First-principles data

Crystal; Space group; Case; Method; Result; measured
In2Al2N3P; Pmm2, No. 25; under uniaxial strain of -1.5% in the [100] direction; PET-OMAD-S (machine-learned potential); volume 15 Å³ per atom; -
GaSe; -; sheet, -1.2% biaxial strain in its plane; HSE06@PBE; theoretical band gap 3.2 eV; -
YScAlInN4; Cm; -; DFT-PBE; hole mass (harmonic mean over directions) 0.641 m_e; -
ordered W0.5Mo0.5S2; P-3m1, No. 164; +0.5% equibiaxial strain in (0001); SevenNet-0+D3(BJ) (machine-learned potential); volume 17 Å³ per atom; -
SrPbNb2O6; P4/mmm, No. 123; -; DFT-r2SCAN; density of states within about 0.2 eV of the Fermi level 0.310 states/eV per atom; -
ordered Hf0.8Zr0.2N; I4/mmm, No. 139; (001) in-plane biaxial strain of +2%, no out-of-plane cell relaxation; DFT-r2SCAN; "density of states within about 0.2 eV of the Fermi level 0.317 states/eV per atom; energy relative to the unstrained cell 18.80 meV/atom; mean in-plane stress, positive in tension 12.61 GPa"; -
ordered Hf0.5Zr0.5O2; Pmmn, No. 59; -1% equibiaxial strain in (001); DFT-PBEsol; theoretical band gap 4.2 eV; -
ordered Mg0.5Hg0.5Se; P-4m2, No. 115; -; DFT (LDA); "density 5.949 g/cm³; mean distance to the nearest neighbour 2.568 Å; lattice constant a 4.267 Å; lattice constant c 5.869 Å; mean distance from the Mg site to its 4 nearest neighbours 2.547 Å"; -
MgZnO2; P-3m1; +2.4% uniaxial strain along [11-20], other dimensions held; DFT (LDA); theoretical band gap 1.7 eV; MgZnO2 (alloy, P63mc): band gap 4.5 eV (film)
AgCu2In; P3m1, No. 156; -; DFT-PBE; formation energy 0.0 eV per atom; -
PbGe3; P3m1; -; SCAN; theoretical band gap 0.0 eV; -
germanium carbide; P63/mmc, No. 194; -; DFT-PBEsol; "density of states within about 0.2 eV of the Fermi level 0.264 states/eV per atom; mean Fermi velocity 6.728 10⁵ m/s; energy relative to the Cm structure 533.8 meV/atom"; -
ZrTaMo2Si4; Pmm2, No. 25; -; DFT-PBE; density of states within about 0.2 eV of the Fermi level 0.639 states/eV per atom; -
MnCdZn2O4; P3m1; -; DFT-PBE; "density 5.458 g/cm³; mean distance to the nearest neighbour 2.033 Å; lattice constant a 3.391 Å; lattice constant c 11.06 Å; mean distance from the Mn site to its 4 nearest neighbours 2.043 Å"; -
stannite copper cadmium germanium selenide; -; -; DFT-r2SCAN; formation energy -0.4 eV per atom; -
CsPtNiF6; Imma, No. 74; -; PBE+U; formation energy -2.2 eV per atom; -
SiSb; Fm-3m; -; DFT-PBEsol; bulk modulus 81 GPa; -
Pb4Sn3S5Se2; R3m; -1% biaxial strain in the (0001) plane; DFT-PBE; "energy relative to the unstrained cell 1.362 meV/atom; mean in-plane stress, positive in tension -0.788 GPa"; -
LaPb3; Pm-3m, No. 221; -; DFT-PBEsol; "longitudinal speed of sound in a polycrystal 2.847 km/s; transverse speed of sound in a polycrystal 1.495 km/s; elastic Debye temperature 162.1 K"; -
LiPdGa2; Fm-3m, No. 225; at a pressure of 10 GPa; DFT (LDA); "density of states within about 0.2 eV of the Fermi level 0.206 states/eV per atom; mean Fermi velocity 11.05 10⁵ m/s"; -
Ag2CuAl9; P4/mmm, No. 123; +0.8% equibiaxial strain in (001); DFT-r2SCAN; strain normal to the (001) plane -0.661 %; -
L12 HfRh3; -; -; PET-OMat-S (machine-learned potential); lowest optical phonon at the zone centre (negative if imaginary) 124.5 cm⁻¹; -
IrAgGa6; P-6m2, No. 187; at a pressure of 6 GPa; DFT-PBEsol; volume 16 Å³ per atom; -
ordered MnZr0.5Ti0.5O3; R3, No. 146; -; LAK; net magnetic moment 0.0 μB per atom; -